Calculated properties

Crystal; Space group; Case; Theory; Remark; Result; observed
SrYGa4; No. 119; -; OFR2; -; formation enthalpy -0.60 eV per atom; -
Cu2CdTiS4; No. 121; under uniaxial strain of -0.5% in the [100] direction; hybrid DFT (HSE06); -; calculated minimum direct band gap 1.845 eV; -
Cu6SnGe; No. 187; -; SevenNet-0 (machine-learned potential); -; lowest zone-center optical phonon frequency (negative if imaginary) 47.54 cm⁻¹; -
antiperovskite Sr3NSb; -; -2% biaxial strain parallel to (001); hybrid DFT (HSE06); -; calculated minimum direct band gap 0.808 eV; Sr3NSb (Pm-3m): optical gap 1.15 eV (at an unstated temperature, by diffuse reflectance, on a powder)
La2YGe; No. 123; -; WC; -; "electronic DOS in a window of about ±0.2 eV centered on the Fermi energy 1.215 states/eV per atom; mean magnitude of the group velocity on the Fermi surface 3.294 10⁵ m/s"; -
AsSeI; No. 156; -; HLE16; -; reciprocal of the direction-averaged inverse hole effective mass 0.730 m0; -
TlNbO3; No. 160; -; RPA@r2SCAN; -; formation enthalpy -2.20 eV per atom; -
TiPS; Immm; -; hybrid DFT (HSE06); -; lowest zone-center optical phonon frequency (negative if imaginary) 150.3 cm⁻¹; -
CaSeS; No. 63; -; vdW-DF3-opt1; -; calculated VBM–CBM gap 0.00 eV; -
LaScNi2Al4; Amm2; -; MACE-MPA-0 (machine-learned potential); -; lowest zone-center optical phonon frequency (negative if imaginary) 105.6 cm⁻¹; -
CaAu2AgZn2; No. 164; -2% biaxial strain parallel to (0001); BEEF-vdW; -; "electronic DOS in a window of about ±0.2 eV centered on the Fermi energy 0.406 states/eV per atom; strain energy per atom 6.081 meV atom⁻¹; average in-plane stress (tensile positive) -2.466 GPa"; -
Sr2ZnBi2; No. 36; -; r2SCAN0; -; calculated minimum direct band gap 1.161 eV; -
MgGeN2; No. 160; under uniaxial strain of +0.5% in the [0001] direction; PET-MAD-S 1.6 (machine-learned potential); -; mean atomic volume 12.0 Å³ per atom; -
AuTlI3Br; No. 9; -; rVV10; doubtful: the gap is so narrow that the bands may be inverted; reciprocal of the direction-averaged inverse hole effective mass 0.814 m0; -
α-MoTe2; -; under uniaxial strain of -1% in the [0001] direction; DFT-LDA; -; uniaxial stress (tension positive) -0.569 GPa; -
AlBN2; No. 26; -; HSE06+BSE; -; "binding energy E_bind of the lowest momentum-direct exciton 0.387 eV; optical gap (lowest bright exciton) 5.694 eV; BSE refractive index at 589 nm 2.202"; -
Zr4BN3; No. 221; -; v2-sregTM; -; electronic DOS in a window of about ±0.2 eV centered on the Fermi energy 0.316 states/eV per atom; -
P4SeS; No. 2; -; r2SCAN+D4+SOC; doubtful: it includes the strain energy of another functional's geometry; mixing enthalpy with respect to C2/m P2Se and C2/m P2S -1.765 meV atom⁻¹; -
cubic antiperovskite Ba3SnO; -; -; hybrid DFT (HSE06); -; lowest zone-center optical phonon frequency (negative if imaginary) 48.06 cm⁻¹; -
CaMgAgAlS4; No. 82; -; DFT (PBEsol); -; "average ε_∞ 4.950; direction-averaged n(0) 2.225; n_e − n_o -0.099"; -
PNO2F6; No. 65; at a pressure of 0.5 GPa; rVV10; without LO-TO splitting; highest Γ-point phonon frequency 2322 cm⁻¹; -
TaNi; No. 129; -; DFT (r2SCAN); -; "ab-plane ρ × λ 9.308 10⁻¹⁶ Ω m²; ρλ figure of merit for c-axis transport 14.83 10⁻¹⁶ Ω m²"; -
Co4Cu5; I4/mmm; -; DFT (r2SCAN); doubtful: the cell isn't fully relaxed; total magnetic moment per atom 0.84 μ_B/atom; -
Gd2Si2O7; C2/m; +1.5% biaxial strain in the (100) plane; DFT (PBEsol); -; lowest zone-center optical phonon frequency (negative if imaginary) 77.92 cm⁻¹; -